Calculated properties

At the HSE03 level, VHfSe₃Te (space group Pm, #6) (in the HfTaSe₃Te lattice) shows a calculated E_g of 0.00 eV.

At the DFT (PBEsol) level, C₈O₄S₂ (space group Pnnm, #58) (remark: doubtful: it includes the strain energy of another functional's geometry) shows an enthalpy of formation of -0.06 eV per atom.

At the SevenNet-0 (machine-learned potential) level, GaW₂C (space group P6₃/mmc, #194) (in the Cr₂GaC lattice) shows a G_VRH of 95.74 GPa, a modulus of elasticity (Hill average) of 274.1 GPa, a single-crystal elastic constant C11 of 859.9 GPa, a single-crystal elastic constant C12 of 670.4 GPa, a single-crystal elastic constant C13 of 639.0 GPa and a single-crystal elastic constant C33 of 641.7 GPa.

At the DFT (r2SCAN) level, SnMnSr (space group P4/nmm, #129) (at 1.5 GPa) shows a volume per atom of 27.2 Å³/atom. In the lab, SnMnSr (P4/nmm) at ambient pressure shows a volume of 27.89 Å³/atom (diffraction).

According to SCAN, Cd4Sn3S7 (space group Imm2) (remark: doubtful: it includes the strain energy of another functional's geometry) has an enthalpy of formation of -0.53 eV per atom.

At the DFT (r2SCAN) level, Cu₂STe (space group R3m, #160) shows a volume per atom of 20.6 Å³/atom.

At the AM05 level, Ti3NiS6 (space group R-3) (+1.6% biaxial strain in the (0001) plane) shows a volume per atom of 16.6 Å³/atom. When unstrained Ti3NiS6 (R-3) is measured, the volume is 16.95 Å³/atom (diffraction).

According to MS-PBEl, chalcopyrite GaAgTe₂ (under biaxial strain of +1.5% in the (001) plane) has a m_h* (harmonic average over directions) of 0.118 m_0.

At the optB88-vdW level, Th3P4-type La₃Te₄ (+2% [110] uniaxial strain, lateral dimensions fixed) (remark: doubtful: the result may owe much to the strain of another method's geometry) shows a D(E) averaged from about 0.4 eV below to about 0.4 eV above E_F of 0.941 states/eV per atom.

At the DFT (r2SCAN) level, Cd₂Na₂RbCsO₄ (space group C2, #5) (under biaxial strain of -2.4% in the (001) plane) shows a calculated E_g of 1.83 eV.

According to DFT-LDA, GaSb₂Se (space group C2/m, #12) (remark: doubtful: it includes the strain energy of another functional's geometry) has an enthalpy of formation of -0.13 eV per atom.

According to DFT (PBEsol), ZnTe (space group F-43m) has an energy per atom referenced to form 1 in space group P63mc of -3.09 meV/atom.

According to hybrid DFT (HSE06), PtHfSr₂O₆ (space group C2/m, #12) (at 5 GPa) (remark: doubtful) has a m_h* (harmonic average over directions) of 2.424 m_0.

At the rev-vdW-DF2 level, Zr₃Hf₂Se₄Te₆ (space group Cm, #8) (uniaxial [100] strain of -4.5%) shows a D(E) averaged from about 0.4 eV below to about 0.4 eV above E_F of 0.291 states/eV per atom, an elastic strain energy of 11.53 meV/atom and a uniaxial stress (+ tensile, − compressive) of -3.048 GPa.

According to PET-OMat-S (machine-learned potential), Bi₂NiBa (space group Cmcm, #63) has a K_0 of 45 GPa.

At the optB88-vdW level, Be3N2 (space group P63/mmc) shows an effective mass of electrons of 0.36 m_0.